Compound  Symmetry  Theory  Average volume per atom [Å³/atom]  experiment
rock-salt thallium monoiodide  -  rev-vdW-DF2  42.7  TlI (Pm-3m): volume 36.99 Å³/atom (diffraction)
hexagonal InAuGd  #189  DFT (PBE)  23.8  volume 22.68 Å³/atom (diffraction)